Computed values

DFT (PBE) predicts that Cu2AuAg in Pmm2 (+0.5% biaxial strain in the (001) plane) has an energy difference ΔE with respect to the unstrained lattice of 0.461 meV per atom and a ⟨σ∥⟩ (tension positive) of 0.908 GPa.

PBE+U predicts that LaYAl2O6 (lanthanum yttrium aluminum oxide) in I-42m (at 1.5 GPa) has a volume of 10.7 Å³ per atom.

DFT (PBE) predicts that GaAlO3 (gallium aluminum oxide) in R-3 (-3% uniaxial strain along [11-20]) has a calculated electronic band gap of 3.83 eV. In experiments on GaAlO3 (alloy, R-3c), the band gap is 6.45 eV (film, XPS energy-loss onset).

r²SCAN+D4 gives zinc-blende gallium(III) nitride in F-43m (+3% biaxial strain in the (110) plane, other dimensions held) a hole effective mass (harmonic mean over directions) of 0.346 m_e, an energy difference ΔE with respect to the unstrained lattice of 28.75 meV per atom and a ⟨σ∥⟩ (tension positive) of 12.84 GPa. Experimentally, unstrained GaN (wurtzite, P63mc) has a hole mass of 0.8 m_e (approximate).

DFT (PBE) gives AsAl2BN4 in Pm a hole effective mass (harmonic mean over directions) of 1.287 m_e.

DFT (PBE) gives manganese(II) metavanadate in C2/m (at 8 GPa) a volume of 10.6 Å³ per atom.

r2SCAN meta-GGA predicts that KBe2BO3F2 in R32 has a hole effective mass (harmonic mean over directions) of 2.597 m_e.

PET-OMAD-S (machine-learned potential) predicts that Ga6As in R-3m has an enthalpy of formation of 0.02 eV/atom.

DFT-LDA gives Sc2Ge2Te5 in P-3m1 (-2% biaxial strain in the (0001) plane) an energy difference ΔE with respect to the unstrained lattice of 6.778 meV per atom and a ⟨σ∥⟩ (tension positive) of -2.061 GPa.

DFT (PBE) gives TaTi3Si4 (tantalum titanium silicide) in Pmmm (+1% biaxial strain in the (100) plane) a volume of 15.1 Å³ per atom.

PBE+D3(BJ)-ATM gives NbP in I41md an elastic stiffness coefficient c44 of 99.30 GPa, a Poisson's ratio from the Hill-averaged bulk and shear moduli of 0.268, a polycrystalline longitudinal sound velocity of 7.242 km s⁻¹, a polycrystalline shear wave velocity of 4.075 km s⁻¹ and an elastic-constant Debye temperature TD of 540.7 K. Measurements on it find a C44 of 109 GPa (tetragonal non-centrosymmetric, single crystal, 77 K, ultrasound pulse-echo).

MACE-MPA-0 (machine-learned potential) gives ordered GaP0.25As0.75 in Pmm2 an enthalpy of formation of -0.37 eV/atom.

PBE+U gives CsV4O8 (cesium vanadium oxide) in Cm a volume of 12.3 Å³ per atom.

DFT (PBEsol) gives VCo2Ge (vanadium cobalt germanide) in Fm-3m (at 12 GPa) a net spin moment of 0.63 μB per atom.

GFN1-xTB (tight binding) gives rutile titania (remark: without LO-TO splitting) an ω_max(Γ) of 668 cm^-1. As measured, TiO2 (P42/mnm) has a highest zone-centre phonon of 826 cm⁻¹ (rutile, Raman-active B2g mode).

MACE-MPA-0 (machine-learned potential) predicts that Hf4Ru2BN in P-3m1 has a bulk modulus B0 of 145 GPa.

DFT (PBE) gives Na2LaBiSb in P4/nmm a calculated electronic band gap of 0.00 eV.

DFT (PBEsol) gives ZrHf2NbN4 (zirconium hafnium niobium nitride) in Cmmm a volume of 11.3 Å³ per atom.

r2SCAN meta-GGA gives B1 sodium iodide a volume of 33.8 Å³ per atom. In the lab, it shows a volume of 33.90 Å³/atom (diffraction).

DFT (PBE) gives rock-salt vanadium monocarbide (at 3 GPa) a calculated electronic band gap of 0.00 eV. When VC (NaCl type, Fm-3m) at ambient pressure is measured, the band gap is 0 eV (a metal, no gap).

DFT (PBE) gives ordered SnSe0.5Te0.5 in R-3m a calculated density of 6.089 g/cc, a mean NN distance of 3.084 Å, an a-axis lattice constant of 4.411 Å, a c-axis length of 21.56 Å and a mean distance d_avg of the 6 nearest atoms from the Sn site of 3.118 Å.

MEAM (force field) gives face-centered cubic magnesium metal a bulk modulus B0 of 37 GPa. When Mg (hcp, P63/mmc) is measured, the bulk modulus is 35 GPa (298 K).

DFT (PBE) predicts that ReO3-type tungstic oxide (+1.5% biaxial strain in the (110) plane) (remark: without LO-TO splitting) has an ω_max(Γ) of 566 cm^-1.

DFT (PBEsol) predicts that intermetallic Co2AgAl3 in Cm (at 4.5 GPa) has a N(E) within ~0.2 eV of EF of 0.528 states/eV per atom.

DFT (PBEsol) predicts that ordered Sc0.75Al0.25N in Cmmm (-1% uniaxial strain along [001]) has a lowest q = 0 optical phonon frequency ν_opt (minus sign if imaginary) of 175.8 cm^-1.

PBE+D3(BJ) gives CaIn2Se4 (calcium indium selenide) in I-42m a calculated electronic band gap of 1.00 eV.

optB88-vdW gives CsKHCl in P4mm (+2.4% uniaxial strain along [001], other dimensions held) a conduction-band effective mass of 0.86 m_e.

DFT (PBEsol) predicts that Cd2SSe in P-4m2 (+4.5% biaxial strain in the (001) plane, other dimensions held) (remark: without LO-TO splitting) has an ω_max(Γ) of 215 cm^-1.

PBE+U predicts that MnZnTiO4 (manganese zinc titanium oxide) in P4_122 has an enthalpy of formation of -2.59 eV/atom.

r2SCAN meta-GGA predicts that ThSb2 in P4/nmm (+1.5% biaxial strain in the (110) plane) has a N(E) within ~0.2 eV of EF of 0.374 states/eV per atom, an energy difference ΔE with respect to the unstrained lattice of 7.025 meV per atom and a ⟨σ∥⟩ (tension positive) of 2.381 GPa.

DFT (PBE) gives In3AlP3As in Amm2 (at 2 GPa) an a-axis lattice constant of 3.826 Å, a unit cell dimension b of 10.89 Å, a c-axis length of 7.737 Å, a calculated density of 5.556 g/cc, a mean NN distance of 2.634 Å and a min. Al–1NN distance of 2.549 Å.

r2SCAN meta-GGA predicts that YSc4AlN6 in Cm has a volume of 11.6 Å³ per atom.